Computed values

Y4Ti3SnO14 (R-3m)
functional: HSEsol
theoretical band gap: 4.6 eV

rock-salt CsCl(110) (Fm-3m), 12.2 Å thin film
functional: DFT-HSE06
theoretical band gap: 5.4 eV
measured: bulk CsCl (Pm-3m): band gap 8.3 eV

ZrO2 (P42/nmc), (100) surface, 5.4 Å film
functional: HSE03
theoretical band gap: 3.9 eV
measured: bulk ZrO2 (tetragonal, P42/nmc): band gap 5.8 eV

Al3Ni (C2/m)
functional: DFT (LDA)
theoretical band gap: 0.0 eV
measured: Al3Ni (Pnma): band gap 0 eV (metallic, no gap)

NiFe (P-6m2), (11-20) surface, 5.0 Å film
functional: DFT-PBE
theoretical band gap: 0.0 eV

AlBSb2(11-20) (R3m), 4.0 Å thin film
functional: DFT-r2SCAN
theoretical band gap: 1.3 eV

Ge5Si3 (P3m1)
functional: DFT (LDA)
theoretical band gap: 0.3 eV

ZnCdMg2O4(11-20) (P3m1), 4.9 Å thin film
functional: PBE0@PBE
theoretical band gap: 4.2 eV

AgBiSCl2 (Cmcm)
functional: PBE0@PBE
theoretical band gap: 2.9 eV

Ga5N2P2As(11-20) (R3m), 7.2 Å thin film
functional: DFT-PBE
theoretical band gap: 1.1 eV

Ge4BiSb3Te10 (Pm)
functional: PBE0
remark: doubtful
theoretical band gap: 1.2 eV

InGaSeTe (P3m1), sheet, 3 layers
functional: PBE+D3(BJ)
theoretical band gap: 0.5 eV

SnGeSe4 (P2_1/c)
functional: DFT-PBEsol
theoretical band gap: 0.0 eV

BiSbIBr5, sheet
functional: DFT-PBE
theoretical band gap: 2.5 eV

Bi2TeSe(11-20) (R-3m), 4.7 Å thin film
functional: DFT-PBEsol
theoretical band gap: 0.2 eV

ZrHfS2Te2, nanosheet
functional: DFT-r2SCAN
theoretical band gap: 0.0 eV

NbTaSc2O8 (Cm)
functional: DFT-PBE
theoretical band gap: 3.1 eV

CuPt-ordered Ga2PAs(11-20), 5.9 Å thin film
functional: PBE0@PBE
theoretical band gap: 1.5 eV
measured: bulk Ga2PAs (alloy, F-43m): band gap 2.0 eV (300 K)

RbBF4 (Cmcm)
functional: HSE06@PBE
theoretical band gap: 9.7 eV

diamond (C)
functional: GLLB-SC
theoretical band gap: 5.4 eV
measured: band gap 5.5 eV (diamond, 300 K)

SnSiO4 (Cmmm), (010) surface, 9.7 Å film
functional: HSE06@PBE
theoretical band gap: 3.1 eV

Al2PAs (Pmc2_1)
functional: HSE06@PBE
theoretical band gap: 2.4 eV

tetragonal WPbO4
functional: DFT (LDA)
theoretical band gap: 3.0 eV
measured: band gap 4.7 eV (thermoluminescence and photocurrent)

BiSbBr6 (C2), nanosheet, 1-layer-thick film
functional: HSE06+D3(BJ)
theoretical band gap: 3.3 eV

Ti2HfN3(10-10) (P-3m1), 10.6 Å thin film
functional: SCAN
theoretical band gap: 0.0 eV

RuW(11-20) (R-3m), 8.3 Å thin film
functional: WC
theoretical band gap: 0.0 eV
measured: bulk RuW (phase not stated): band gap 0 eV (a metal, no gap)

AlCuTi(11-20) (P3m1), 6.9 Å thin film
functional: DFT-r2SCAN
theoretical band gap: 0.0 eV

AlScO3(11-20) (R3c), 10.2 Å thin film
functional: DFT-PBE
theoretical band gap: 3.8 eV

PbSb2O6-type SrSb2O6(10-11) (P-31m), 14.0 Å thin film
functional: HSE06@PBE
theoretical band gap: 3.9 eV
measured: bulk SrSb2O6 (P-31m): band gap 5.0 eV (powder, optical)

Sc3Y2N5(010) (Immm), 9.3 Å thin film
functional: DFT-PBE
remark: doubtful: the gap is so narrow that the bands may be crossed or inverted
theoretical band gap: 0.1 eV

Ga2SeS (P3m1)
functional: HSE06@PBE
theoretical band gap: 2.0 eV

Cd3S2Se(010) (Imm2), 12.6 Å thin film
functional: SCAN
theoretical band gap: 1.6 eV